Calculated properties

* double perovskite Ca3WO6, uniaxial [100] strain of -1.2%: DFT-PBEsol average volume per atom 12.7 Å³/atom [lab value: unstrained Ca3WO6 (P21/c): volume = 12.91 Å³/atom (diffraction)]
* antiperovskite Ba3SnO (Pm-3m, #221), +2.4% biaxial strain parallel to (110): PBE0-1/3 average volume per atom 33.9 Å³/atom [lab value: unstrained Ba3SnO (Pm-3m): volume = 32.34 Å³/atom (diffraction)]
* CdZnSSe (P2/m, #10): DFT-r2SCAN average volume per atom 19.7 Å³/atom
* Ta4VTi5 (P4/mmm, #123): DFT-PBEsol average volume per atom 16.4 Å³/atom
* VP (I4_1md, #109): DFT-PBEsol average volume per atom 12.9 Å³/atom [lab value: VP (P63/mmc): volume = 13.62 Å³/atom (diffraction)]
* BaLa2Ir (R-3m, #166), -0.5% biaxial strain parallel to (0001): PET-OMat-S (machine-learned potential) average volume per atom 40.9 Å³/atom
* Cs2InH5 (P4/mmm, #123), uniaxial [110] strain of -1%: DFT-HSE06 average volume per atom 22.2 Å³/atom
* KLiPb2S3 (Cm, #8): DFT-r2SCAN average volume per atom 30.0 Å³/atom
* NbMoCo6 (P4/mmm, #123): DFT-PBEsol average volume per atom 11.5 Å³/atom
* C5H10CdN4O4S2 (P2_12_12_1, #19), under 2 GPa: CHGNet 0.3.0+D3(BJ) (machine-learned potential) average volume per atom 9.8 Å³/atom
* Co4Pd4Ni (I4/mmm, #139): DFT-PBEsol average volume per atom 12.5 Å³/atom
* MoReS4 (P2_1/m, #11): rev-vdW-DF2 average volume per atom 18.1 Å³/atom
* Ti12FeCo3 (C2/m, #12), -1% biaxial strain parallel to (001): DFT-r2SCAN average volume per atom 14.7 Å³/atom
* In2GaBN4 (Amm2): r2SCAN-L average volume per atom 11.9 Å³/atom
* ScWN3 (C2/m, #12): DFT-HSE06 average volume per atom 12.8 Å³/atom
* SrSn2Se3 (Immm), +1.2% uniaxial strain along [010]: DFT-PBEsol average volume per atom 28.0 Å³/atom
* Re2MoTe6 (C2/m, #12): vdW-DF2 average volume per atom 29.8 Å³/atom
* CS2 (R-3c, #167), under 1 GPa: rVV10 average volume per atom 22.9 Å³/atom
* SbSeCl (Cm, #8): rVV10 average volume per atom 28.8 Å³/atom
* KAg3ZrSe2S2 (Cmm2, #35), +2% biaxial strain parallel to (001): DFT-PBEsol average volume per atom 27.2 Å³/atom
* Er2CF2 (P-3m1, #164): SevenNet-0 (machine-learned potential) (remark: doubtful: it relaxed to a cell whose proportions differ from the given one's by over 8%) average volume per atom 15.8 Å³/atom
* C6H10Cl4N4Pt (P-1, #2), under 1.5 GPa: r2SCAN+rVV10 average volume per atom 11.2 Å³/atom [lab value: C6H10Cl4N4Pt (P-1) at ambient pressure: volume = 12.77 Å³/atom (293 K, diffraction)]
* YPdAl5 (P4/mmm), -1% uniaxial strain along [100]: PET-OMAD-S (machine-learned potential) average volume per atom 17.9 Å³/atom
* cubic Hf3N4, uniaxial [111] strain of +2.4%: DFT-r2SCAN average volume per atom 10.9 Å³/atom [lab value: unstrained Hf3N4 (I-43d): volume = 10.75 Å³/atom (diffraction)]